Calculations on Sr2GeSe4 [Ama2] with r²SCAN+rVV10 yield a volume of 28.8 Å³/atom. Experimentally, it has a volume of 28.70 Å³/atom (diffraction).
Calculations on tetragonal calcium metaantimonate [P4$_2$/mnm] with HSE06 yield a theoretical band gap of 2.74 eV. Experiment gives CaSb2O6 (layered structure, P-31m) a band gap of 3.6 eV.
With rev-vdW-DF2, we obtain for the (10-3) surface of HfTe3 [P21/m] (remark: perhaps lowered by a distortion) a surface energy of 0.32 J/m2.
Calculations on tetragonal Ca$_3$Ti$_2$O$_7$ [I4/mmm] with r²SCAN+rVV10 yield a net magnetic moment of 0.00 μB/atom.
With r²SCAN, we obtain for the (22-1) face of monoclinic SiCCl$_3$F$_3$ [C2/m] a surface energy of 0.02 J/m2.
With HSE06 with spin-orbit coupling, we obtain for rhombohedral ordered Bi$_2$Te$_{1.5}$S$_{1.5}$ [R3m] a narrowing of HSE06's band gap by spin-orbit coupling of 0.74 eV.
Calculations on FeB-type titanium monoboride with r²SCAN+rVV10 yield a bulk modulus of 219 GPa.
Calculations on the (111) face of α-pentatantalum trisilicide with r²SCAN yield a surface energy of 2.52 J/m2.
With r²SCAN, we obtain for the (012) face of monoclinic ordered AuIn$_{0.5}$Al$_{0.5}$ [P2$_1$/m] a surface energy of 0.72 J/m2.
With r²SCAN0, we obtain for trigonal Lu$_8$Y$_7$ScO$_{24}$ [P-3m1] a volume of 14.3 Å³/atom.
With r²SCAN+U, we obtain for triclinic Zr$_9$VO$_{20}$ [P1] a shear modulus of 57 GPa and a Young's modulus of 150 GPa.
Calculations on monoclinic Sr$_2$PdAl$_3$ [Cm] with r²SCAN yield a shear modulus of 27 GPa and a Young's modulus of 67 GPa.
With r²SCAN+rVV10, we obtain for cubic Ti$_3$ZnO [Pm-3m] a net magnetic moment of 0.00 μB/atom.
With r²SCAN, we obtain for Ir2GaGe2 [P-3m1] a density of 12.44 g/cm³, an energy above competing phases of 152 meV/atom, a cohesive energy of 5.20 eV/atom and a states at Fermi level of 0.30 per eV per atom.
Calculations on MnAl7W12O48 [P1] with HSE06 yield a theoretical band gap of 3.20 eV.
With r²SCAN, we obtain for cubic bismuth orthosilicate [I-43d] a static dielectric constant of 15.6. Experimentally, it has a static permittivity of 13.7 (eulytite, single crystal, 298 K).